Task: estimate the rVV10 result for C7H8N4S (P21).
Answer: volume 10 Å3/atom
Experimentally, it has a volume of 10.49 Å³/atom (296 K, diffraction).